Calculated properties

crystal & space group & system & expt. & theory & remark & result \\
\hline
SnMoS$_{4}$ & #187 & - & - & HSE & - & calculated smallest direct gap 1.636 eV \\
InN & #187 & started as WC type & - & GFN1-xTB (tight binding) & - & total energy per atom referenced to the wurtzite (B4) structure 391.1 meV/atom \\
GeSi$_{2}$N$_{4}$ & #9 & +1% uniaxial strain along [010], other dimensions held & - & GGA-PBE & - & mean nearest-neighbour distance 1.767 Å; shortest Si nearest-neighbour distance 1.732 Å; largest Si–ligand distance in the first coordination shell 1.792 Å \\
NaNbO$_{3}$ & #127 & at 8 GPa & NaNbO3 (Pbcm) at ambient pressure: smallest direct gap = 4.45 eV (295 K, spectroscopic ellipsometry) & HSE06@PBE & - & calculated smallest direct gap 4.124 eV \\
PtCo$_{2}$Si$_{6}$ & #71 & - & - & PW91 & - & calculated VBM–CBM gap 0.00 eV \\
MoSSe & #187 & - & - & HSE06@PBE & - & calculated smallest direct gap 1.351 eV \\
NaScSTe & P21/m & Pm order with 56% unlike pairs & - & GGA-PBE & - & E − E(R3m order, 33% unlike pairs) -2.250 meV/atom \\
In$_{5}$AlP$_{6}$ & #115 & at 6 GPa & - & r²SCAN & - & V/N 23.1 Å³/atom \\
BaLaFe2O6 & Fm-3m & spins ferromagnetic & - & GGA-PBEsol & - & ΔH$_{f}$ -2.23 eV atom⁻¹ \\
Pd$_{5}$PtGeSi$_{2}$ & #38 & - & - & BLYP & - & DOS within ~0.2 eV of E$_{F}$ 0.232 states/eV per atom \\
zinc-blende ZnS & - & at 1.5 GPa & ZnS (sphalerite, F-43m): static permittivity = 8.32 (single crystal, clamped (constant strain)) & GGA-PBE & - & static ε$_{r}$ 9.1 \\
In$_{2}$Ga$_{3}$AsN$_{4}$ & #1 & +0.8% uniaxial strain along [001] & - & GGA-PBEsol & - & calculated VBM–CBM gap 0.22 eV \\
VSnS$_{2}$Se$_{2}$ & #156 & +1.6% biaxial strain in the (0001) plane & - & DFT-LDA & - & V/N 20.8 Å³/atom \\
Ge2SbGaS5 & P3m1 & - & - & DFT-LDA & - & V/N 19.4 Å³/atom \\
Na$_{2}$Al$_{2}$SiSn & #99 & - & - & revPBE & doubtful: it includes the strain energy of another functional's geometry & ΔH$_{f}$ -0.10 eV atom⁻¹ \\
Zr2Cd & I4/mmm & - & - & GGA-PBE & - & theoretical density 7.270 g/cc; mean nearest-neighbour distance 3.088 Å; lattice constant a 3.088 Å; lattice constant c 14.13 Å; average Zr-site bond length (12 nearest neighbors) 3.160 Å \\
MgCdZnSe3 & P3m1 & - & - & PET-OMAD-S (machine-learned potential) & - & lowest zone-center optical phonon frequency (negative if imaginary) 37.29 cm-1 \\
ZrHfO$_{4}$ & #115 & at 6 GPa & - & HSE06@PBE & - & calculated VBM–CBM gap 6.29 eV \\
Hf$_{5}$ZrN$_{6}$ & #10 & +2% biaxial strain in the (001) plane & - & GGA-PBEsol & - & DOS within ~0.4 eV of E$_{F}$ 0.287 states/eV per atom; strain energy E$_{s}$ 13.76 meV/atom; ⟨σ$_{∥}$⟩ (tension positive) 9.493 GPa \\
BSb & - & 2D form & - & HSE06@PBE & - & calculated VBM–CBM gap 0.61 eV \\
ReSSe & #160 & - & - & optB88-vdW & - & elastic stiffness coefficient c$_{13}$ 31.56 GPa; elastic stiffness coefficient c$_{33}$ 53.55 GPa; elastic stiffness coefficient c$_{44}$ 13.61 GPa; ν$_{VRH}$ 0.302 \\
CoFe$_{2}$O$_{4}$ & #227 & +1.5% biaxial strain in the (001) plane & - & GGA-PBE & - & DOS within ~0.4 eV of E$_{F}$ 0.718 states/eV per atom; spin polarization near the Fermi level -93.66 %; maximum local spin moment 2.197 μB \\
Ge$_{2}$BiSb$_{3}$Te$_{8}$ & #8 & - & - & GGA-PBEsol & - & V/N 29.3 Å³/atom \\
CrCl$_{3}$ & - & 2D form, +3% biaxial strain in its plane & - & GGA-PBEsol & - & net magnetic moment μ 0.75 μB per atom \\
Ba3Ti2SnO9 & Amm2 & +2.4% uniaxial strain along [001] & - & GGA-PBE & - & lattice constant a 4.048 Å; b 17.34 Å; lattice constant c 5.907 Å; theoretical density 6.171 g/cc; mean nearest-neighbour distance 2.140 Å; shortest Ti nearest-neighbour distance 1.883 Å \\
B$_{3}$N$_{2}$P & #8 & +2.4% uniaxial strain along [010] & - & GGA-PBEsol & - & V/N 7.8 Å³/atom \\
HfSnGe$_{2}$O$_{8}$ & #82 & +1.6% uniaxial strain along [001] & - & GGA-PBEsol & - & average Poisson strain -0.357 % \\
Sn$_{3}$S$_{2}$Se & #164 & +0.5% uniaxial strain along [11-20] & - & GGA-PBEsol & - & strain energy E$_{s}$ 0.112 meV/atom; uniaxial stress (+ tensile, − compressive) 0.301 GPa \\
Pu2C3-type Lu2C3 & I-43d & - & - & GGA-PBEsol & - & V/N 12.3 Å³/atom \\
Mg$_{4}$SnSiO$_{8}$ & #216 & +1.5% biaxial strain in the (001) plane & - & r²SCAN & - & average electron effective mass 0.35 m₀ \\
VMoN$_{2}$ & #187 & +2% biaxial strain in the (0001) plane, other dimensions held & - & GGA-PBEsol & without LO-TO splitting & top zone-centre optical mode 604 cm-1 \\
Zr$_{2}$CN & #59 & - & - & PET-MAD-S 1.6 (machine-learned potential) & - & V/N 12.5 Å³/atom \\